Calculated properties

monoclinic In<sub>2</sub>Ga<sub>3</sub>BAs<sub>6</sub> (space group Pm) by PBEsol+D3(BJ) (remark: doubtful: it includes the strain energy of another functional's geometry) → mixing enthalpy with respect to Pm In<sub>5</sub>BAs<sub>6</sub> and Pm Ga<sub>5</sub>BAs<sub>6</sub> 17.25 meV per atom
cubic RhCoAl<sub>2</sub>(110) surface (space group Fm-3m), 4.1 Å film by MS-B86bl (remark: doubtful: it includes the strain energy of another functional's geometry) → surface formation energy 2.3 J/m²
tetragonal TiRh<sub>2</sub>Pd (space group P4/mmm), neutral Ti<sub>Pd</sub>, 32-atom cell by GAM → N(E) within ~0.4 eV of E<sub>F</sub> 0.895 states/eV per atom
lapieite (CuNiSbS<sub>3</sub>), (010)-oriented surface, 11.1 Å film by r2SCAN+rVV10 → E<sub>vac</sub> − E<sub>CBM</sub> 5.1 eV
trigonal CoAl<sub>11</sub> (space group P-3m1), neutral Al<sub>Co</sub>, 48-atom cell by MS0 → N(E) within ~0.4 eV of E<sub>F</sub> 0.401 states/eV per atom, spin polarisation near the Fermi level -0.47 %, largest single-site spin moment (m<sub>max</sub>) 0.767 Bohr magnetons
monoclinic Mg<sub>3</sub>Al<sub>2</sub>Pb<sub>10</sub>S<sub>15</sub> (space group Cm), far pair by DFT-r2SCAN → calculated width of the largest electronic gap close to E<sub>F</sub> 0.916 eV
Hg2SeTe (space group I-42d), (110) surface, 4.5 Å film by DFT (LDA) (remark: doubtful: it includes the strain energy of another functional's geometry) → surface formation energy 0.2 J/m²
ceria (CeO2) (space group Fm-3m), (111) surface, 6.2 Å film by DFT-HSE06 → calculated minimum direct band gap 3.667 eV; vs observed: bulk CeO2 (fluorite, Fm-3m): smallest direct gap = 3.37 eV (powder, diffuse reflectance)